First-principles data

Compound; Symmetry; Method; Result; experimental value
tetragonal Cl5 Cs3 Zn1; I4/mcm; r2SCAN; magnetic moment per atom 0.00 μB/atom; -
orthorhombic Au1 K3 Sn4; Pmmn; r2SCAN; mean atomic volume 36.3 A^3/atom; -
trigonal Bi2 K2 Se6 Sn1; P-31m; HSE06; calculated lowest direct bandgap 1.67 eV; -
Eu3Ga2O7; I4/mmm; r2SCAN; "maximum local magnetic moment 6.43 μB; J_s 1.53 T; absolute spin polarisation at the Fermi level 100 %; E(lowest non-FM order) − E(FM) 9 meV per magnetic atom"; -
orthorhombic Al2 F5 N1 Sr1; Immm; r2SCAN; mean atomic volume 12.6 A^3/atom; -
monoclinic Au1 Rb1 Te3 Ti1; P21/m; r²SCAN+rVV10; mean atomic volume 29.7 A^3/atom; -
trigonal H6 Lu3 Mg1; P-3m1; r2SCAN; E_f -0.65 eV/atom; -
monoclinic Cr1 O4 Rb1 Sn1; Pm; r²SCAN+U; "mass per unit volume 4.86 g/cm³; energy relative to competing phases -1 meV/atom"; -
rhombohedral Cu3 Hg1 S8; R-3; r²SCAN+rVV10; E_f -0.16 eV/atom; -
EuPtAl2; Cmcm; r2SCAN; E_f -0.93 eV/atom; -
hexagonal Nb1 S2 Sn1; P63/mmc; PBE; "mass per unit volume 5.34 g/cm³; energy relative to competing phases -5 meV/atom; atomisation energy per atom 4.97 eV/atom; total DOS at the Fermi energy 0.282 per eV per atom"; density = 5.51 g/cm³ (X-ray density, X-ray powder diffraction)
monoclinic Ac2 Lu1 O6 Sc1; C2/m; HSE06; calculated bandgap 3.69 eV; -
trirutile LiTaWO6; -; HSE06; mean atomic volume 11.3 A^3/atom; -
β-V2O5; P21/m; r²SCAN+U; "frequency of the softest optical mode at the Brillouin-zone center 89 cm-1; highest Γ-point phonon frequency without LO–TO splitting 1102 cm-1"; highest zone-centre phonon = 1017 cm⁻¹ (powder, Raman spectroscopy)
tetragonal Co4 K1 La1 P4; P4/mmm; r2SCAN; "mass per unit volume 5.27 g/cm³; atomisation energy per atom 4.49 eV/atom; total DOS at the Fermi energy 0.562 per eV per atom"; -
triclinic Mg1 O6 Re1 Sc1; P-1; r²SCAN+rVV10; calculated bandgap 3.95 eV; -